Simulation summary

monoclinic Sr2MgB2S6 [C2/m], P incorporated on the S sublattice (3-fold site), 1/18 substitution by r2SCAN+D3(BJ)-ATM => calculated largest spacing between adjacent energy levels near the Fermi level 1.187 eV, calculated energy separation between the highest filled and lowest empty states 1.187 eV
WMoSe4 [P-6m2] by vdW-DF-cx => calculated largest spacing between adjacent energy levels near the Fermi level 0.757 eV, calculated energy separation between the highest filled and lowest empty states 0.757 eV; vs experiment: Mo0.5W0.5Se2 (monolayer, P63/mmc): optical gap 1.65 eV (monolayer, 12 K, photoluminescence)
cubic Mg2Si [Fm-3m], Al incorporated on the Mg sublattice, 1/32 substitution by r2SCAN+rVV10 => calculated largest spacing between adjacent energy levels near the Fermi level 0.401 eV, calculated energy separation between the highest filled and lowest empty states 0.000 eV; vs experiment: undoped Mg2Si (cubic, Fm-3m): band gap 0.77 eV
Mo4S3Se4Te [Pm] by GFN1-xTB (tight binding) (remark: doubtful: it relaxed to a cell whose proportions differ from the given one's by over 8%) => calculated largest spacing between adjacent energy levels near the Fermi level 0.944 eV, calculated energy separation between the highest filled and lowest empty states 0.944 eV
α-Li2O, neutral O-site vacancy, supercell of 24 atoms by WC => calculated largest spacing between adjacent energy levels near the Fermi level 2.204 eV, calculated energy separation between the highest filled and lowest empty states 1.877 eV; vs experiment: undoped Li2O (Fm-3m): optical gap 6.6 eV (optical absorption)
trigonal GaIn2P2As [P3m1], Cd incorporated on the Ga sublattice, 1/4 substitution by DFT-PBE => calculated largest spacing between adjacent energy levels near the Fermi level 0.548 eV, calculated energy separation between the highest filled and lowest empty states 0.000 eV
rhombohedral Ga2CS [R3m] by DFT-PBEsol => calculated largest spacing between adjacent energy levels near the Fermi level 0.797 eV, calculated energy separation between the highest filled and lowest empty states 0.797 eV
monoclinic NiPS3 [C2/m], neutral S on the Ni site, supercell of 30 atoms by r2SCAN+rVV10 => calculated largest spacing between adjacent energy levels near the Fermi level 0.679 eV, calculated energy separation between the highest filled and lowest empty states 0.679 eV; vs experiment: undoped NiPS3 (monoclinic, C2/m): band gap 1.6 eV (approximate)